{"compound": "SiC", "space_group": "Pmma", "system": "at 8 GPa", "method": "r²SCAN", "DOS within ~0.2 eV of EF [states/eV per atom]": 0.279, "Fermi velocity averaged over the Fermi surface [10⁵ m/s]": 6.402}
{"compound": "VMo₃P₄", "space_group": "Pmm2, no. 25", "system": "+1% uniaxial strain along [001]", "method": "GGA-PBE", "DOS within ~0.2 eV of EF [states/eV per atom]": 0.568, "strain-induced change in total energy [meV/atom]": 1.091, "uniaxial stress (tension positive) [GPa]": 2.441}
{"compound": "LiNiOS", "space_group": "R3m", "method": "MS2", "DOS within ~0.2 eV of EF [states/eV per atom]": 0.616, "Fermi velocity averaged over the Fermi surface [10⁵ m/s]": 2.545}
{"compound": "FeB-type YNi", "system": "at 10 GPa", "method": "GGA-PBEsol", "DOS within ~0.2 eV of EF [states/eV per atom]": 0.666}
{"compound": "rutile iridium oxide", "system": "+0.75% biaxial strain in the (001) plane", "method": "vdW-DF-C09", "DOS within ~0.2 eV of EF [states/eV per atom]": 0.483, "strain-induced change in total energy [meV/atom]": 1.888, "average in-plane stress (tensile positive) [GPa]": 3.450}
{"compound": "ordered Hf₀.₅Zr₀.₅N", "space_group": "P4/mmm, no. 123", "method": "GGA-PBE", "DOS within ~0.2 eV of EF [states/eV per atom]": 0.312, "Fermi velocity averaged over the Fermi surface [10⁵ m/s]": 10.11, "VRH shear modulus G [GPa]": 154.4, "aggregate Young's modulus Y (VRH) [GPa]": 386.2, "C11 [GPa]": 459.5, "C12 [GPa]": 208.7}
{"compound": "LaMnPS", "space_group": "P4/nmm, no. 129", "method": "r2SCAN+rVV10", "DOS within ~0.2 eV of EF [states/eV per atom]": 0.346, "spin polarisation near the Fermi level [%]": -1.63, "largest local spin magnetic moment μ_spin [Bohr magnetons]": 1.952}
{"compound": "In₅N₃As₂", "space_group": "I-4m2, no. 119", "method": "GGA-PBEsol", "DOS within ~0.2 eV of EF [states/eV per atom]": 0.146, "VRH shear modulus G [GPa]": 26.95, "aggregate Young's modulus Y (VRH) [GPa]": 73.20, "C11 [GPa]": 126.8, "C12 [GPa]": 63.17, "C13 [GPa]": 74.22}
{"compound": "LiLaBi2", "space_group": "P4/nmm", "system": "-1.5% uniaxial strain along [110]", "method": "GGA-PBE", "remark": "doubtful", "DOS within ~0.2 eV of EF [states/eV per atom]": 0.296}
{"compound": "Pd₂Ni₂GeSi₃", "space_group": "Pm, no. 6", "system": "+3% biaxial strain in the (001) plane", "method": "AM05", "DOS within ~0.2 eV of EF [states/eV per atom]": 0.276, "strain-induced change in total energy [meV/atom]": 15.12, "average in-plane stress (tensile positive) [GPa]": 5.958}
{"compound": "Sr₂TaSnO₆", "space_group": "P4/mmm, no. 123", "system": "at 5 GPa", "method": "GGA-PBEsol", "DOS within ~0.2 eV of EF [states/eV per atom]": 0.212}
{"compound": "CoPt", "space_group": "Imm2", "expt.": "CoPt (P4/mmm): ordered moment = 1.7 μB (for Co, on a powder)", "method": "rSCAN", "DOS within ~0.2 eV of EF [states/eV per atom]": 0.666, "spin polarisation near the Fermi level [%]": -61.74, "largest local spin magnetic moment μ_spin [Bohr magnetons]": 2.083}
{"compound": "RhCd₂", "space_group": "P4/mmm, no. 123", "system": "+1.6% biaxial strain in the (001) plane", "method": "r²SCAN", "DOS within ~0.2 eV of EF [states/eV per atom]": 0.368, "Fermi velocity averaged over the Fermi surface [10⁵ m/s]": 7.400}
{"compound": "cubic CaRuO3", "space_group": "Pm-3m", "method": "GGA-PBE", "remark": "not the ground state", "DOS within ~0.2 eV of EF [states/eV per atom]": 0.498, "spin polarisation near the Fermi level [%]": 2.69}
{"compound": "Pb2ZrNbO6", "space_group": "P4/mmm", "system": "-2.25% uniaxial strain along [001], other dimensions held", "method": "GGA-PBE", "DOS within ~0.2 eV of EF [states/eV per atom]": 0.361, "uniaxial stress (tension positive) [GPa]": -7.378}
{"compound": "Mn₆AlGaC₂", "space_group": "Fm-3m, no. 225", "system": "no spin", "method": "GGA-PBE", "DOS within ~0.2 eV of EF [states/eV per atom]": 1.801, "energy referenced to the solution from a ferromagnetic initial guess [meV per Mn atom]": 161.7}
{"compound": "germanium", "space_group": "Ia-3, no. 206", "system": "-2% biaxial strain in the (111) plane", "method": "GGA-PBEsol", "DOS within ~0.2 eV of EF [states/eV per atom]": 0.207, "strain-induced change in total energy [meV/atom]": 7.287, "average in-plane stress (tensile positive) [GPa]": -2.797}
{"compound": "PtNi₂", "space_group": "I4/mmm, no. 139", "method": "LDA", "DOS within ~0.2 eV of EF [states/eV per atom]": 1.708, "Fermi velocity averaged over the Fermi surface [10⁵ m/s]": 2.704, "spin polarisation near the Fermi level [%]": -69.00, "largest local spin magnetic moment μ_spin [Bohr magnetons]": 0.719}
{"compound": "WZrRuN₃", "space_group": "P-6, no. 174", "system": "on the lattice of TaZrRuN3", "method": "r²SCAN", "DOS within ~0.2 eV of EF [states/eV per atom]": 0.700}
{"compound": "Sc2AlP3", "space_group": "P-6m2", "system": "at 7.5 GPa", "method": "LDA", "DOS within ~0.2 eV of EF [states/eV per atom]": 0.194}
{"compound": "ordered Zr₀.₅Ti₀.₅N", "space_group": "P4/mmm, no. 123", "system": "+2.4% biaxial strain in the (001) plane, other dimensions held", "method": "GGA-PBEsol", "DOS within ~0.2 eV of EF [states/eV per atom]": 0.455, "Fermi velocity averaged over the Fermi surface [10⁵ m/s]": 6.818}
{"compound": "ZrNb2N3", "space_group": "P-3m1", "method": "MS2", "DOS within ~0.2 eV of EF [states/eV per atom]": 0.418}
{"compound": "SrLuAl₄Ge₄", "space_group": "P2/m, no. 10", "system": "+1.6% biaxial strain in the (001) plane", "method": "WC", "DOS within ~0.2 eV of EF [states/eV per atom]": 0.230}
{"compound": "InAlAsN", "space_group": "Pmm2, no. 25", "method": "LAK", "remark": "doubtful: the k-mesh, or the interpolation on it, may be too coarse", "DOS within ~0.2 eV of EF [states/eV per atom]": 0.245}